Computed values

formula & space group & case & functional & remark & result & lab value \\
\hline
rhombohedral BiAlO3 & No. 160 & -2% biaxial strain parallel to (0001) & PET-MAD-S 1.6 (machine-learned potential) & - & mean atomic volume 11 Å³/atom & - \\
In3Ga2Sb4As & Imm2 & - & PBE & doubtful: it includes the strain energy of another functional's geometry & enthalpy of formation -0.1 eV per atom & - \\
Al4SbAs3 & P-43m & +1.5% biaxial strain in the (001) plane, other dimensions held & MACE-MPA-0+D3(BJ) (machine-learned potential) & - & strain-induced change in total energy 5.534 meV atom⁻¹; average in-plane stress (σxx + σyy)/2 (tensile > 0) 2.356 GPa & - \\
monoclinic Sc2Sb2SeTe5 & No. 8 & - & LDA & doubtful: the gap is so narrow that the bands may be crossed or inverted & theoretical lowest direct band-gap energy E_dir 0.197 eV & - \\
orthorhombic Co2PtNi & No. 65 & - & EAM (force field) & without LO-TO splitting & maximum zone-center phonon frequency (no LO-TO splitting) 284 1/cm & - \\
trigonal Mo2S2SeTe & No. 156 & - & r2SCAN & - & theoretical bandgap energy 0.4 eV & - \\
orthorhombic AuCuSn8 & No. 21 & -1.6% uniaxial strain parallel to [010] & vdW-DF-cx & - & mean atomic volume 25 Å³/atom & - \\
tetragonal SrPbBr4 & No. 129 & - & GW (G0W0 from PBE) & - & theoretical lowest direct band-gap energy E_dir 4.101 eV & - \\
NaBa4CrO6 & Cmcm & - & PBE+U & - & net magnetic moment μ 0.2 Bohr magnetons per atom & - \\
S & P3221 & at 4.5 GPa & revPBE+D3 & - & mean atomic volume 19 Å³/atom & S (Fddd) at ambient pressure: volume = 25.76 Å³/atom (298 K, diffraction) \\
Sb8Se6Te5S & - & 2D sheet, strained +2% along both in-plane axes & LDA & doubtful & EA 4.4 eV & - \\
ZrTiS6 & - & 2D sheet, strained +3% along both in-plane axes & LAK & doubtful & ionization energy 6.3 eV & - \\
orthorhombic TaVN2 & No. 25 & -1% uniaxial strain parallel to [100] & PBE & - & strain-induced change in total energy 2.486 meV atom⁻¹; longitudinal stress in uniaxial tension (+) or compression (−) -8.083 GPa & - \\
tetragonal sodium tetrahydroaluminate & No. 88 & -3% biaxial strain parallel to (001) & PBE & - & mean atomic volume 11 Å³/atom & unstrained NaAlH4 (I41/a): volume = 11.92 Å³/atom (diffraction) \\
monoclinic CdFeNbO5 & No. 15 & - & PBE+U & - & length of lattice vector a 6.589 Å; length of lattice vector b 9.577 Å; lattice parameter c 7.590 Å; interaxial angle β in the conventional cell 113.9 ° & - \\
tetragonal Na5SbF2 & No. 123 & pressure: 12 GPa & LDA & - & theoretical bandgap energy 0.0 eV & - \\
In2GaScAs4 & P3m1 & - & PBEsol & doubtful: the gap is so narrow that the bands may be inverted & electron band mass 0.05 m0 & - \\
rhombohedral Na2Li2TeSe & No. 160 & - & PBE & - & mean atomic volume 25 Å³/atom & - \\
trigonal Cd4SSe2Te & No. 156 & - & HSE06 & - & theoretical bandgap energy 0.8 eV & - \\
rhombohedral SnSb2O6 & No. 146 & ordering with R3 symmetry, 45% of pairs unlike & r2SCAN & - & energy measured from that of the R3 ordering with an unlike-pair fraction of 50% -9.143 meV atom⁻¹ & - \\
rock salt lithium chloride & - & +2% biaxial strain parallel to (001) & PBE+D4 & - & strain-induced change in total energy 2.558 meV atom⁻¹; average in-plane stress (σxx + σyy)/2 (tensile > 0) 1.181 GPa & - \\
hexagonal Rb3Cl2Br & No. 187 & - & PBE+D3(BJ) & without LO-TO splitting & maximum zone-center phonon frequency (no LO-TO splitting) 165 1/cm & - \\
NaLaVO4 & I4mm & spins ferromagnetic & revPBE & - & net magnetic moment μ 0.1 Bohr magnetons per atom & - \\
Ni7Al2Sn2 & P-6m2 & - & r2SCAN & doubtful: it includes the strain energy of another functional's geometry & enthalpy of formation -0.3 eV per atom & - \\